First-principles data

Au5Zn3 in P4/mmm, +1% biaxial strain in the (001) plane / DFT-r2SCAN / relative change in the (001) interplanar spacing -1.373 %
Ta2MoO8 in Cmm2 / DFT-r2SCAN (remark: doubtful) / electron effective mass 2.77 m₀
vanadium palladium nitride (V3PdN) in Pm-3m, cubic / BEEF-vdW / DOS near EF (about ±0.2 eV) 1.019 states/eV per atom / GH 97.39 GPa / VRH Young's modulus 255.0 GPa / elastic modulus C11 372.1 GPa / elastic modulus C12 148.1 GPa / elastic modulus C44 88.70 GPa
strontium platinum arsenide (SrPtAs2) in Cmcm, orthorhombic / PET-OMat-S (machine-learned potential) / compression modulus 79 GPa
LiGe2P3 in Cc, monoclinic / RS-DDH / calculated bandgap energy 1.10 eV
Zn4P6N12S in I-43m / DFT-HSE06 / calculated bandgap energy 5.85 eV
Ti3Sn in Cmcm, -4.5% biaxial strain in the (001) plane / DFT-HSE06 / atomic volume 16.5 Å3/atom
tin germanide (Sn7Ge5) in Cm, monoclinic / DFT-r2SCAN / length of lattice vector a 6.204 angstrom / b 5.555 angstrom / c-axis lattice parameter 16.98 angstrom / mass per unit volume 6.880 g/cm3 / average nearest-neighbor distance ⟨dNN⟩ 2.758 angstrom / angle between the a and c axes of the conventional cell 100.0 degrees
intermetallic Fe4CoPd3 in P4/mmm, tetragonal / HISS / calculated bandgap energy 0.00 eV
intermetallic SrCd5Bi4 in P-3m1, trigonal / DFT-HSE06 / DOS near EF (about ±0.2 eV) 0.184 states/eV per atom
V2Zr3S3Se7 in P3m1, trigonal / MACE-MPA-0 (machine-learned potential) (remark: doubtful: it includes the strain energy of another functional's geometry) / heat of formation -1.04 eV atom⁻¹
zirconium titanium tin selenide (ZrTiSn2Se2) in P4mm, tetragonal, at 1 GPa / DFT-PBEsol / DOS near EF (about ±0.2 eV) 0.405 states/eV per atom
CuS2C2O6F6 in P-1, triclinic, uniaxially strained by -1% along [010] / HSE06+D3(BJ) / largest single-site spin moment (m_max) 0.815 μ_B
intermetallic Ta2W6NbCo in Amm2, orthorhombic / DFT-r2SCAN / total magnetic moment per atom 0.20 Bohr magnetons per atom
hafnium zirconium vanadium telluride (HfZrVTe6) in R3, rhombohedral / rev-vdW-DF2 / atomic volume 28.3 Å3/atom
intermetallic MnFe2Ni in P4/mmm, tetragonal / DFT (LDA) (remark: doubtful) / atomic volume 10.0 Å3/atom
ZrSi7C3Ge5 in R3m, rhombohedral / DFT-PBEsol / DOS near EF (about ±0.4 eV) 0.203 states/eV per atom
Ca2HFBr2 in P-4m2, tetragonal / DFT-HSE06 / mass per unit volume 3.299 g/cm3 / average nearest-neighbor distance ⟨dNN⟩ 2.569 angstrom / length of lattice vector a 3.848 angstrom / avg. NN distance at the Ca site (4 neighbors) 2.326 angstrom
intermetallic Mo4VCo5 in P4/mmm, tetragonal / MACE-MPA-0 (machine-learned potential) / atomic volume 12.8 Å3/atom
1T-MoS2 in P-3m1, trigonal, at 4 GPa / GFN1-xTB (tight binding) (remark: doubtful: it relaxed to a cell whose proportions differ from the given one's by over 8%) / atomic volume 16.8 Å3/atom [measured: MoS2 (R3m) at ambient pressure: volume = 17.61 Å³/atom (diffraction)]
yttrium scandium nitride (YScN2) in R-3m, rhombohedral / DFT-PBEsol / heat of formation -1.94 eV atom⁻¹
magnesium mercury zinc telluride (Mg2HgZnTe4) in P3m1, trigonal / DFT-HSE06 / atomic volume 33.0 Å3/atom
potassium silver lead selenide (KAgPbSe2) in P2/c, monoclinic / DFT-r2SCAN / harmonic average of the effective mass of holes over crystal directions 0.798 m₀
Zn2SnPbAs2Sb2 in C2, monoclinic / DFT-r2SCAN / DOS near EF (about ±0.4 eV) 0.105 states/eV per atom